DFT results

half-Heusler PtMnSb, (110) surface, 6.6 Å thick film | BLYP | net magnetic moment μ: 1.34 Bohr magnetons per atom
ZnMg3CdTe5 (space group #6) | PET-OMat-S (machine-learned potential) | shear modulus (VRH average): 13.41 GPa | aggregate Young's modulus Y (VRH): 35.70 GPa | highest phonon frequency at q = 0 for the cell used in the calculation: 269.9 cm-1 | energy relative to the composition-weighted average of CdZn4Te5 and CdMg4Te5 in their Cm forms: 6.352 meV atom⁻¹ | Voigt-Reuss-Hill Poisson ratio ν_VRH: 0.332 | longitudinal sound velocity v_l (polycrystalline): 3.495 km/s
SnKCsCl6 (space group #216), (110) surface, 14.9 Å thick film | DFT-LDA | conduction band minimum below the vacuum level: 4.93 eV
NiAl3 (space group C2/m), (010) surface, 4.2 Å film | PET-OMat-S (machine-learned potential) | surface energy γ: 1.21 J m⁻²
PbSnCdCl6 (space group #149) | DFT (PBEsol) | electron effective mass: 0.37 m₀
K4NaCl5 (space group C2/m), neutral Li interstitial, 30-atom cell, from the pure elements | PBE+D3(BJ) (remark: doubtful: it includes the strain energy of another functional's geometry) | formation energy: 1.67 eV
hcp Li (space group #194) | PET-OMAD-S (machine-learned potential) | atomic volume: 20.3 Å3/atom; vs experiment: volume = 21.34 Å³/atom (78 K, diffraction)
wurtzite AlP (space group #186), (11-20) surface, 7.7 Å thick film | DFT-LDA | surface energy γ: 0.99 J m⁻²
NbTiSi4 (space group #51), (100) surface, 7.1 Å thick film | DFT (PBEsol) | average DOS within approximately ±0.2 eV of the Fermi level: 0.451 states/eV per atom
LaRhGe3 (space group Fmm2), neutral Ge vacancy (4-fold site), under +1.2% of biaxial strain in the (110) plane (on the ordered crystal's own axes), 25-atom cell | optB88-vdW | average DOS within approximately ±0.4 eV of the Fermi level: 0.396 states/eV per atom
CaMg2 (space group P63/mmc), neutral Mg vacancy (12-fold site), 36-atom cell, Mg-rich | DFT (r2SCAN) (remark: doubtful) | formation energy: 1.00 eV
zincblende CdO | DFT (PBE) | cell parameter a: 5.154 Å | ρ_calc: 6.229 g/cm3 | mean distance to the closest neighbouring atom: 2.232 Å | average bond length from Cd to its 4 closest atoms: 2.232 Å; vs experiment: CdO (rock-salt, Fm-3m): density = 8.15 g/cm³
YB2C2 (space group #12), neutral point defect H_{i}, 30-atom host supercell | DFT (r2SCAN) | largest atomic shift in the host crystal: 0.192 Å
pyrite-type PtBi2 (space group Pa-3) | DFT (r2SCAN) | average DOS within approximately ±0.4 eV of the Fermi level: 0.359 states/eV per atom
Ru2TaTi (space group #123) | DFT (PBE) | atomic volume: 15.3 Å3/atom
ordered Si0.5Ge2.5N4 (space group #6), neutral point defect Si_{Ge} (site 5 of 5), 28-atom host supercell | DFT (r2SCAN) | mean outward relaxation of the nearest neighbours around the defect: -0.081 Å | largest atomic shift in the host crystal: 0.087 Å
GaP, slab model of the (110) surface, slab thickness of about 10 Å | PBE+D3(BJ) | computed band gap E_g: 0.99 eV
PdBi (space group #194), (11-20) surface, 6.5 Å thick film | WC | WF: 4.32 eV
LuLaO3 (space group #156) | PBE+D3 | E_f: -3.41 eV atom⁻¹
ordered Au2As2.5P0.5 (space group #8) | SCAN (remark: doubtful: it includes the strain energy of another functional's geometry) | energy relative to the composition-weighted average of Au2P3 and Au2As3 in their C2/m forms: 34.24 meV atom⁻¹
ordered Al0.5Ga0.5F3 (space group #148) | DFT (PBE) | atomic volume: 12.0 Å3/atom
GaAl2In3N6 (space group #157), neutral point defect Ga_{Al}, 36-atom host supercell | HSE06@PBE | computed max. energy gap near E_F: 1.803 eV | computed occupied-unoccupied gap: 1.803 eV
Zn3Hg3Se3Te2S (space group #157) | r2SCANh (remark: doubtful: it includes the strain energy of another functional's geometry) | energy relative to the composition-weighted average of HgZnSeTe and HgZnSeS in their P3m1 forms: -7.894 meV atom⁻¹
MgZn4Se5 (space group Cm) | PBEsol+D3(BJ) | directional harmonic mean hole mass ⟨1/m_h*⟩⁻¹: 0.272 m₀
Ni2GeSi (space group P21/m), (001) surface, 17.0 Å film | rev-vdW-DF2 | computed band gap E_g: 0.00 eV
Zn3S2Se (space group #44), (100) surface, 5.7 Å thick film | DFT-LDA | ionization potential: 6.01 eV
TlSe (space group #140), (101) surface, 5.2 Å thick film | HSE03 (remark: doubtful: the cells may differ in a second way, such as a distortion that only some of them made, so their differences needn't come from the stated change) | computed minimum direct band gap: 1.646 eV; vs experiment: bulk TlSe (I4/mcm): smallest direct gap = 0.99 eV (in the basal plane, polarised optical measurement)
ordered Ge0.5Si2.5N4 (space group #216), neutral point defect Ge_{Si} (6-fold site), 28-site supercell, all Δμ = 0 relative to the elemental phases | rSCAN (remark: doubtful: it includes the strain energy of another functional's geometry) | formation energy: 2.78 eV
Al2LiNaO4 (space group #12), (010) surface, 7.1 Å thick film | DFT (PBE) | conduction band minimum below the vacuum level: 2.10 eV
In2Ga2P3Bi (space group Cm), (010) surface, 6.1 Å film | DFT (PBEsol) | mean distance to the closest neighbouring atom: 2.452 Å | vertical distance between the film's topmost and bottommost nuclei: 5.183 Å | smallest interatomic separation: 2.330 Å
ordered Zr1.5Ti0.5N (space group #38), (010) surface, 3.8 Å thick film | DFT (PBE) | WF: 3.52 eV
ordered Hf0.5Ti0.5N (space group #123) | DFT (PBE) | average DOS within approximately ±0.2 eV of the Fermi level: 0.396 states/eV per atom | average Fermi velocity: 7.545 10⁵ m/s